DFT results

When VPd2Pb (space group Fm-3m) is calculated with DFT (PBE) (remark: not the ground state; doubtful), the density of states within about 0.2 eV of the Fermi level is 1.043 states/eV per atom, the mean Fermi velocity is 2.861 10⁵ m/s and the largest spin moment on one atom is 2.149 μB.
When tetragonal CeTi2Ga2Sb (space group P4mm, #99) (at 1 GPa) is calculated with DFT (PBE) (remark: doubtful), the density of states within about 0.2 eV of the Fermi level is 1.681 states/eV per atom.
We ran MACE-MPA-0 (machine-learned potential) on cubic magnesium orthosilicate (space group Fd-3m, #227) (+1.8% [001]/[110] shear strain) and found that its energy relative to the unstrained cell is 1.197 meV/atom and its shear stress is 2.181 GPa.
When Co4SiGe3 (space group Pm) is calculated with r2SCAN meta-GGA, the volume is 12.4 Å³ per atom.
When orthorhombic Ag2InSn (space group Cmmm, #65) ((010) biaxial strain, ε∥ = +2%, ε⊥ = 0) is calculated with r2SCAN meta-GGA (remark: doubtful), the density of states within about 0.2 eV of the Fermi level is 0.301 states/eV per atom.
We ran PET-MAD-S 1.6 (machine-learned potential) on hexagonal ZrMoN2 (space group P-6m2, #187) and found that its formation energy is -1.07 eV per atom.
When a freestanding sheet of ordered MoS1.5Se0.5 (ε_biax = -1% in plane) is calculated with DFT (PBEsol), the mean distance to the nearest neighbour is 2.403 Å, the height between the outermost atoms is 3.295 Å, the shortest distance from Mo to its first shell of neighbours is 2.378 Å and the longest distance from Mo to its first shell of neighbours is 2.511 Å.
When trigonal NbMo3S4Se4 (space group P3m1, #156) is calculated with PBE+D3(BJ), the formation energy is -0.89 eV per atom.
When monoclinic TiV3O8 (space group Cm, #8) ((001) in-plane biaxial strain of -1.2%) is calculated with r2SCAN meta-GGA, the volume is 11.3 Å³ per atom.
We ran GLLB-SC on cristobalite-type boron phosphate (space group I-4, #82) (remark: doubtful) and found that its hole mass (harmonic mean over directions) is 2.831 m_e.
We ran PBE+D3(BJ) on orthorhombic ordered W0.75Mo0.25S2 (space group Imm2, #44) and found that its volume is 17.4 Å³ per atom.
We ran r2SCAN meta-GGA on β-tin nitride and found that its theoretical smallest direct gap is 0.543 eV. In experiments on Sn3N4 (Fd-3m), the band gap is 1.6 eV (powder, soft X-ray absorption and emission spectroscopy).
We ran PET-MAD-S 1.6 (machine-learned potential) on δ2-molybdenum mononitride and found that its formation energy is -0.51 eV per atom. Measurements on MoN (phase not stated) find a formation enthalpy of -70 kJ/mol.
We ran DFT (PBE) on ZrOSe (space group I-4m2) and found that its theoretical band gap is 0.00 eV.
We ran DFT (PBEsol) on KMgBi (space group P4/nmm) and found that its theoretical band gap is 0.53 eV. In the lab, KMgBi (P4/nmm) shows a band gap of 0.02 eV (single crystal, 5.2 K, scanning tunnelling spectroscopy).
We ran LDA (VWN) on trigonal ordered WS1.5Se0.5 (space group P-3m1, #164) ((0001) in-plane biaxial strain of +2.4%) and found that its theoretical band gap is 0.58 eV.
When W2MoS6 (space group Cm) (+2.4% biaxial strain in the (001) plane, other dimensions held) is calculated with PBE+D3(BJ), the hole mass (harmonic mean over directions) is 0.686 m_e, the energy relative to the unstrained cell is 9.178 meV/atom and the mean in-plane stress, positive in tension is 3.489 GPa.
We ran DFT (PBE) on hexagonal Mg2InGaO5 (space group P6_3/mmc, #194) and found that its electron effective mass is 0.26 electron masses.
We ran optB88-vdW on HfTiNbN3 (space group P3m1) (remark: without LO-TO splitting) and found that its highest zone-center phonon is 550 cm⁻¹.
When a sheet of AuCl (+0.5% biaxial strain in its plane) is calculated with PBE+D3, the electron effective mass is 2.57 electron masses.
When orthorhombic ordered Ga0.6Al0.4As0.4Sb0.6 (space group Imm2, #44) is calculated with DFT (PBEsol), the volume is 26.2 Å³ per atom.
We ran LAK on monoclinic Ru2RhNi (space group P2/m, #10) (at the lattice parameters of Ru2CoNi) and found that its density of states within about 0.2 eV of the Fermi level is 1.456 states/eV per atom and its mean Fermi velocity is 2.542 10⁵ m/s.
We ran PET-OMat-S (machine-learned potential) on tetragonal Ba2NbTiO6 (space group P4/mmm, #123) (remark: without LO-TO splitting) and found that its highest zone-center phonon is 611 cm⁻¹.
When trigonal MgSnO2 (space group P3m1, #156) is calculated with DFT-LDA, the volume is 14.9 Å³ per atom.